Simulation summary

Compound & Symmetry & System & Theory & Result & experiment \\
\hline
L12 Co$_3$Ta & - & - & DFT (r2SCAN) & cell volume per atom 11.8 Å^3/atom & volume = 12.36 Å³/atom (diffraction) \\
PtRb$_2$C$_2$ & #164 & - & DFT (r2SCAN) & Bader partial charge averaged over Rb sites 0.79 e; Bader partial charge averaged over Pt sites -0.37 e; Bader partial charge averaged over C sites -0.61 e & - \\
InPt$_2$La$_6$ & #12 & - & DFT (r2SCAN) & V$_{zz}$(In) -2.48 ×10²¹ V/m²; EFG asymmetry (In) 0.20; absolute value of eQV_zz/h at the indium nucleus 46.4 MHz; highest NQR transition frequency for In 7.70 MHz & - \\
RbFrTeF$_6$ & #143 & - & r2SCAN shifted to the HSE06 gap & optical absorption edge at 1 μm⁻¹ (direct transitions only) 6.22 eV; theoretical absorption onset relative to the band gap 0.05 eV; optical absorption edge at 10 μm⁻¹ (direct transitions only) 6.24 eV; absorption coefficient at 589 nm from direct transitions 0.00 per μm; ideal solar cell efficiency η (thickness L = 0.5 μm, direct absorption) 0.0 % & - \\
Ir$_5$La$_8$Sr & #12 & - & DFT (r2SCAN) & shear modulus μ 15.1 GPa; Young modulus 40.2 GPa; Poisson's ratio 0.33; density 7.58 g cm⁻³; K 38.9 GPa; A^U 0.36 & - \\
Be$_5$Ir & #216 & - & DFT (r2SCAN) & absorption cross section per unit volume of a small sphere in water from 400 to 700 nm 16 μm²/μm³; absorption cross section per unit volume of a small sphere in water from 700 to 1350 nm 12 μm²/μm³ & - \\
Sr$_2$Ge$_2$S$_5$ & #14 & - & r2SCAN shifted to the HSE06 gap & optical absorption edge at 1 μm⁻¹ (direct transitions only) 3.24 eV; theoretical absorption onset relative to the band gap 0.11 eV; optical absorption edge at 10 μm⁻¹ (direct transitions only) 3.55 eV; absorption coefficient at 589 nm from direct transitions 0.00 per μm; ideal solar cell efficiency η (thickness L = 0.5 μm, direct absorption) 2.6 % & - \\
SrAsH & #160 & - & DFT (r2SCAN) & cell volume per atom 22.4 Å^3/atom & - \\
ZrTlS$_2$F & #11 & - & DFT (r2SCAN) & Tl 6s orbital occupancy per atom 1.9; occupied Tl 6s band center relative to the valence band maximum -3.83 eV; Tl 6p orbital occupancy per atom 0.6; occupied Tl 6p band center relative to the valence band maximum -3.67 eV; Zr 4d orbital occupancy per atom 2.2; occupied Zr 4d band center relative to the valence band maximum -3.27 eV & - \\
NiIr2S4 & Fd-3m & - & DFT (r2SCAN) & bulk-to-shear modulus ratio 2.24; longitudinal wave velocity 4.30 km s⁻¹; transverse speed of sound 2.28 km s⁻¹; average sound velocity 2.55 km s⁻¹; Debye characteristic temperature 297 K; κ$_{min}$ 0.76 W m-1 K-1 & - \\
dipotassium carbonate (K$_2$CO$_3$) & #194 & - & r2SCAN with spin–orbit coupling & valence-band spin splitting Δ$_v$ 0.00 meV; valence-band spin-splitting coefficient α 0.00 eV Å; spin-orbit-induced spin splitting in the conduction band 0.00 meV; conduction-band spin-splitting constant α 0.00 eV Å & - \\
In$_5$Mg & #12 & - & DFT (r2SCAN) & unscreened intraband plasma energy 8.36 eV; lowest principal unscreened plasma frequency 8.19 eV; first (lowest) plasmon energy 11.19 eV; quasi-static Q$_{LSPR}$ (−ε$_1$/ε$_2$) at 633 nm 2.8; absorptance averaged over the solar spectrum in the opaque limit 10 %; visible transmittance T$_{vis}$ at a film thickness of 10 nm 14 % & - \\
AuAg$_2$Mn & #119 & - & DFT (r2SCAN) & net spin moment 0.00 μB per atom & - \\
MnTlNaCl$_5$ & #15 & - & r2SCAN+U+rVV10 & mean Bader atomic volume of sodium 9.5 Å^3; mean Bader atomic volume of thallium 32.1 Å^3; mean Bader atomic volume of manganese 12.7 Å^3; mean Bader atomic volume of chlorine 33.0 Å^3 & - \\
IrNi$_3$Te$_8$ & #12 & - & r2SCAN+rVV10 & absorption cross section per unit volume of a small sphere in water from 400 to 700 nm 19 μm²/μm³; absorption cross section per unit volume of a small sphere in water from 700 to 1350 nm 4.6 μm²/μm³ & - \\
C19H18O3 & Cc & - & r2SCAN+rVV10 & theoretical minimum direct band gap 2.80 eV & - \\
Pt8Zn2Si & C2/m & - & DFT (r2SCAN) & Bader partial charge averaged over Pt sites -0.41 e; Bader partial charge averaged over Zn sites 0.71 e; Bader partial charge averaged over Si sites 1.90 e & - \\
K$_6$O$_2$S & #12 & - & r2SCAN with spin–orbit coupling & valence-band spin splitting Δ$_v$ 0.00 meV; valence-band spin-splitting coefficient α 0.00 eV Å; spin-orbit-induced spin splitting in the conduction band 0.00 meV; conduction-band spin-splitting constant α 0.00 eV Å & - \\
Mo$_2$CeTlO$_8$ & #164 & - & r2SCAN+U & V$_{zz}$(Tl) -10.7 ×10²¹ V/m²; EFG asymmetry (Tl) 0.00; V$_{zz}$(Mo) 0.00 ×10²¹ V/m² & - \\
GaBiSbO$_6$ & #163 & 121Sb Mössbauer parameters & DFT (r2SCAN) & Sb IS vs. InSb 7.88 mm/s; signed quadrupole coupling constant (QCC) of Sb -2.13 mm/s; V$_{zz}$(Sb) 4.86 ×10²¹ V/m²; EFG asymmetry (Sb) 0.00 & - \\
Au$_2$AgNaBr$_6$ & #1 & - & r2SCAN+rVV10 & theoretical lowest direct bandgap including spin-orbit interaction 0.38 eV & - \\
Np$_3$SrCs$_4$O$_{12}$ & #229 & - & DFT (r2SCAN) & abs(m$_{spin}$) on Np (SOC) 0.89 μ_B & - \\
Zn$_2$Pt$_9$Mg & #123 & - & DFT (r2SCAN) & unscreened intraband plasma energy 5.94 eV; lowest principal unscreened plasma frequency 5.64 eV; quasi-static Q$_{LSPR}$ (−ε$_1$/ε$_2$) at 633 nm 0.27; absorptance averaged over the solar spectrum in the opaque limit 31 %; visible transmittance T$_{vis}$ at a film thickness of 10 nm 16 %; spectral extent of optical hyperbolicity 0.00 eV & - \\
CuLa$_2$N & #63 & - & DFT (r2SCAN) & La 5d orbital occupancy per atom 1.9; occupied La 5d band centre relative to E$_F$ -2.20 eV; La 4f orbital occupancy per atom 0.2; occupied La 4f band centre relative to E$_F$ -2.13 eV; Cu 3d orbital occupancy per atom 9.7; occupied Cu 3d band centre relative to E$_F$ -3.10 eV & - \\